Computed values

Formula	Space group	Theory	Cell volume per atom [Å3/atom]	experimental value
lanthanum indium oxide	Imma	PBEsol	14.0	LaInO3 (Pnma): volume = 13.97 Å³/atom (295 K, diffraction)